| Compound | Symmetry | Case | lab value | Method | Remark | Result |
|---|---|---|---|---|---|---|
| fluorite-type SrCl2 | Fm-3m | started as Pbcn | volume = 28.30 Å³/atom (diffraction) | SevenNet-l3i5 (machine-learned potential) | - | average volume per atom 29.1 Å3/atom |
| Ag₃Zn₃Ge₂ | Pmm2 | biaxial ε_∥ = +1.6%, (001) plane | - | PBE+D3 | - | density of states within about 0.2 eV of the Fermi energy 0.345 states/eV per atom |
| Sr2Co2O5 | P4/mmm | - | - | DFT-PBE | - | magnetic moment per atom 0.59 Bohr magnetons per atom |
| Y₂SSe₂ | P6̄m2 | - | - | PET-OMat-S (machine-learned potential) | - | lowest Γ-point phonon frequency excluding acoustic modes (imaginary reported as negative) 34.87 cm-1 |
| Si₇C | P4̄3m | biaxial ε_∥ = -3%, (001) plane | - | MS2 | - | average volume per atom 16.6 Å3/atom |
| LaSn₂TaO₆ | C2/m | - | - | DFT-PBEsol | - | effective mass of electrons 0.41 m_e |
| aurous iodide (AuI) | P4₂/ncm | - | - | DFT-HSE06 | - | calculated band gap 1.86 eV |
| Cu₂ClI | R3̄m | - | - | GFN1-xTB (tight binding) | - | K_0 74 GPa |
| Cd₂Bi₂S₄IBr | Cm | (001)-plane biaxial strain: +3.6%, cell clamped out of plane | - | DFT-r2SCAN | - | effective mass of electrons 0.37 m_e |
| Cr₂IBr₅ | - | two-dimensional (2D) nanosheet, -2% in-plane biaxial strain | - | r²SCAN+rVV10 | - | maximum local spin moment 2.807 μB |
| Ta3SiGe4 | P-43m | - | - | MACE-MPA-0 (machine-learned potential) | - | average volume per atom 23.6 Å3/atom |
| NiZnO₂ | P1 | - | - | rigid-ion Morse (force field) | doubtful: it relaxed to a cell whose proportions differ from the given one's by over 8% | average volume per atom 10.9 Å3/atom |
| AsTaF8 | Cmmm | at 1.5 GPa | - | vdW-DF-cx | - | average volume per atom 13.9 Å3/atom |
| WMo3N4 | P3m1 | P3m1 order with 6% unlike pairs | - | DFT (LDA) | - | calculated band gap 0.00 eV |
| WMoS₄ | P3̄m1 | - | WMoS4 (alloy, P63/mmc): smallest direct gap = 1.92 eV (80 K, reflectance) | DFT (LDA) | - | calculated E_g^dir 1.537 eV |
| Cd₂ZnS₃ | Imm2 | - | - | r²SCAN+D4 | - | lowest Γ-point phonon frequency excluding acoustic modes (imaginary reported as negative) 51.45 cm-1; average ε_∞ 5.501; isotropically averaged refractive index n(λ → ∞) 2.345 |